Calculated properties

compound	space group	system	theory	remark	result	expt.
Cu2HfSSe2	C2/m	+1.2% uniaxial strain along [010]	BEEF-vdW	-	strain energy per atom 0.760 meV/atom; uniaxial stress (+ tensile, − compressive) 1.002 GPa	-
C1 Nb2 Se2	R-3m, No. 166	-	RPA@r²SCAN	-	E_form -0.89 eV/atom	-
Cd4 S1 Se2 Te1	I-42m, No. 121	-	AM05	-	CBM effective mass 0.07 mₑ	-
Cr2 K1 O8 Rb1 Sr1	R3m, No. 160	biaxially strained by +4.5% in the (0001) plane	HLE16	-	calculated band gap Eg 2.86 eV	-
NiIr2Cu3 intermetallic	Pmmm, No. 47	-	DFT-LDA	without LO-TO splitting	highest phonon wavenumber at q = 0 (without LO–TO splitting) 256 1/cm	-
FePdPt2Ni4 intermetallic	P-4m2, No. 115	at 3 gigapascals	EAM (force field)	-	volume per atom 12.0 A^3/atom	-
InB3NP3	Pm	at 9 GPa	GGA-PBEsol	-	spectral reflectance at 589 nm 42.97 %; index of refraction n for 193 nm light 1.625; absorption index k at 193 nm 2.350	-
mercury lead sulfide HgPbS2	P-4m2, No. 115	-	vdW-DF-cx	-	volume per atom 30.3 A^3/atom	-
Sr2Au3AlGe4	P-4m2	-	LAK	doubtful: it includes the strain energy of another functional's geometry	E_form -0.40 eV/atom	-
Mg4 Ni1 Pt2 Rh1 Sb4	I222, No. 23	-	GGA-PBEsol	-	E_form -0.47 eV/atom	-
O1 S1 Sr1	Imm2, No. 44	constrained to the CaSO lattice	HSE	-	calculated band gap Eg 2.65 eV	-
Cu1 In1 O6 Si2	R3, No. 146	biaxially strained by +0.5% in the (0001) plane	r²SCAN	doubtful	hole effective mass (harmonic mean over directions) 4.371 mₑ	-
TaCu2	Cmcm	-	GGA-PBEsol	-	volume per atom 13.6 A^3/atom	-
silver aluminum sulfide AgAl2S4	P-42m, No. 111	-	HSE	-	lowest Γ-point phonon frequency excluding acoustic modes (imaginary reported as negative) 67.03 1/cm	-
VNi8 intermetallic	I4/mmm, No. 139	-	LDA (VWN)	-	density of states N(E) averaged over approximately EF ± 0.2 eV 1.417 states/eV per atom; highest spin magnetic moment among all atomic sites 0.000 Bohr magnetons	-
Cu2 Ge1 S4 Zn1	Ama2, No. 40	-	HSE	-	calculated band gap Eg 0.00 eV	Cu2 Ge1 S4 Zn1 (Pmn21): band gap 2.07 eV (10 K, polarized absorption)